With r2SCAN meta-GGA, we obtain for FrRb2TaO4 (francium rubidium tantalum oxide) in I-42m (-2% equibiaxial strain in (001)) a strain normal to the (001) plane of 3.651 %.
With DFT (PBEsol), we obtain for Mo2SnC (molybdenum tin carbide) in P-6m2 a density of states within about 0.2 eV of the Fermi level of 0.767 states/eV per atom, a mean Fermi velocity of 4.321 10⁵ m/s, a shear modulus (Hill average) of 101.5 GPa, a Young's modulus (Hill average) of 262.3 GPa, an elastic constant C11 of 322.9 GPa and an elastic constant C12 of 152.3 GPa.
Calculations on PdIn in Pm-3m with PET-OMAD-S (machine-learned potential) yield a bulk modulus of 126 GPa.
With DFT-LDA, we obtain for Zr4Au intermetallic in I4/mmm a density of states within about 0.2 eV of the Fermi level of 0.925 states/eV per atom.
With r²SCAN-L, we obtain for MoIr3 intermetallic in P6_3/mmc (+0.75% equibiaxial strain in (0001)) a density of states within about 0.2 eV of the Fermi level of 0.656 states/eV per atom, an energy relative to the unstrained cell of 2.880 meV/atom and a mean in-plane stress, positive in tension of 4.678 GPa.
Calculations on RbBiSe2 in R-3m with PET-OMat-S (machine-learned potential) yield a volume of 33.0 Å³/atom.
Calculations on MgHg6Se5Te2 in R3m (-2.4% equibiaxial strain in (0001)) with vdW-DF-cx yield an energy relative to the unstrained cell of 7.825 meV/atom and a mean in-plane stress, positive in tension of -1.681 GPa.
With DFT-LDA, we obtain for MgSc2Au in Fm-3m a volume of 19.2 Å³/atom.
With r2SCAN meta-GGA, we obtain for Ga4AlP4As in Imm2 a lattice constant a of 3.890 Å, a lattice constant b of 3.890 Å, a lattice constant c of 27.48 Å, a density of 4.031 g/cm³ and a mean distance to the nearest neighbour of 2.376 Å.
Calculations on Sc3InAl2N6 (scandium indium aluminum nitride) in P-3m1 with DFT (PBEsol) yield an elastic constant C13 of 101.4 GPa, an elastic constant C33 of 449.3 GPa, an elastic constant C44 of 116.8 GPa, a Poisson's ratio (Hill average) of 0.248, a longitudinal speed of sound in a polycrystal of 8.800 km/s and a transverse speed of sound in a polycrystal of 5.095 km/s.
With SG4, we obtain for TiCu3 intermetallic in P4/mmm a volume of 12.6 Å³/atom.
With HSE06 hybrid DFT, we obtain for Cs4AuHCl2 in P2/m (uniaxial strain ∥ [010]: +1%) a lowest optical phonon at the zone centre (negative if imaginary) of 24.65 cm⁻¹.
With r²SCAN+D3(BJ)-ATM+SOC, we obtain for In2Al2GaP4As in Imm2 a volume of 22.6 Å³/atom.
With HSE06 hybrid DFT, we obtain for AlB2 (aluminum boride) in P6/mmm (uniaxially strained by +1% along [0001], zero transverse strain) (remark: without LO-TO splitting) a highest zone-center phonon of 1017 cm-1. When unstrained AlB2 (hexagonal AlB2-type, P6/mmm) is measured, the highest zone-centre phonon is 980 cm⁻¹ (Raman scattering).
With PBEsol+D3(BJ), we obtain for Na2Mg2PAs in P4mm (remark: doubtful: it includes the strain energy of another functional's geometry) a formation energy of -0.63 eV/atom.
Calculations on K2CaCd2Te4 (potassium calcium cadmium telluride) in C2/m with DFT (PBEsol) yield a computed smallest direct gap of 1.243 eV.
Calculations on β-LiAl in Fd-3m (+0.75% biaxial strain in the (110) plane) with r²SCAN+D3(BJ)-ATM yield a density of states within about 0.2 eV of the Fermi level of 0.153 states/eV per atom, a mean Fermi velocity of 5.258 10⁵ m/s, a Drude plasma energy (mean over directions) of 2.590 eV, a resistivity times mean free path, ρλ (mean over directions) of 41.91 10⁻¹⁶ Ω m², an energy relative to the unstrained cell of 0.731 meV/atom and a mean in-plane stress, positive in tension of 0.982 GPa.
Calculations on Rb4HCl2Br in P2/m (uniaxial strain ∥ [100]: -0.5%) with HSE06 hybrid DFT (remark: without LO-TO splitting) yield a highest zone-center phonon of 435 cm-1.
Calculations on KNaCd2BiAs in Imm2 with DFT-LDA (remark: doubtful: it includes the strain energy of another functional's geometry) yield an energy of mixing from KNaCd2Bi2 and KNaCd2As2 in the P4mm structure of 15.41 meV/atom.
With BEEF-vdW, we obtain for BiSAt in P2_1/m (uniaxial strain ∥ [100]: +1.5%) a volume of 41.1 Å³/atom.
With HISS, we obtain for LaMg2Zn2 intermetallic in I4/mmm (fixed SrMg2Zn2 cell) a computed band gap of 0.00 eV.
With DFT (PBEsol), we obtain for NbRhNi intermetallic in I4mm an elastic constant C44 of 83.35 GPa, a Drude plasma energy (mean over directions) of 4.128 eV, a Drude plasma energy (in the basal plane) of 4.213 eV, a Drude plasma energy (along c) of 3.953 eV, a resistivity times mean free path, ρλ (mean over directions) of 13.55 10⁻¹⁶ Ω m² and a resistivity times mean free path, ρλ (in the basal plane) of 12.59 10⁻¹⁶ Ω m².
Calculations on Ca2MgAl3 intermetallic in R-3m with r2SCAN meta-GGA yield a computed band gap of 0.00 eV.
Calculations on Cu3MoAs2 (copper molybdenum arsenide) in P-4m2 with r2SCAN meta-GGA (remark: without LO-TO splitting) yield a highest zone-center phonon of 261 cm-1.
With r2SCAN meta-GGA, we obtain for Fr2Cd2BrCl5 in Amm2 an electron effective mass of 0.39 m_e.
With PET-OMat-S (machine-learned potential), we obtain for WNi2Pt2 intermetallic in C2/m a formation energy of -0.24 eV/atom.
With r²SCAN+rVV10, we obtain for wolframite-type NiMoO4 in P2/c (+2% biaxial strain in the (010) plane, other dimensions held) (remark: not the ground state) a largest spin moment on one atom of 1.688 μB. When unstrained NiMoO4 (C2/m) is measured, the ordered moment is 1.45 μB (for Ni, 1.5 K, neutron powder diffraction).
Calculations on CaYZn2Ga4 intermetallic in Amm2 (fixed CaYAu2Ga4 cell) with HSE06 hybrid DFT yield a density of states within about 0.2 eV of the Fermi level of 0.275 states/eV per atom.
With GFN1-xTB (tight binding), we obtain for In2GaAlAsP3 in Cm a highest zone-centre vibration of the computed cell of 409.4 cm⁻¹.
Calculations on Al7P2As2Sb3 in R3m with PET-OMat-S (machine-learned potential) yield a lowest optical phonon at the zone centre (negative if imaginary) of 33.25 cm⁻¹.
With r²SCAN+rVV10, we obtain for Zr2CO in R-3m (2 GPa) a density of states within about 0.2 eV of the Fermi level of 0.279 states/eV per atom, a mean Fermi velocity of 6.802 10⁵ m/s, a Drude plasma energy (mean over directions) of 5.991 eV, a Drude plasma energy (in the basal plane) of 6.855 eV, a Drude plasma energy (along c) of 3.702 eV and a resistivity times mean free path, ρλ (mean over directions) of 11.93 10⁻¹⁶ Ω m².
Calculations on Ni2Si (nickel silicide) in Fm-3m with HSEsol yield a computed band gap of 0.00 eV. Experimentally, Ni2Si (Pnma) has a band gap of 0 eV (metallic, no gap).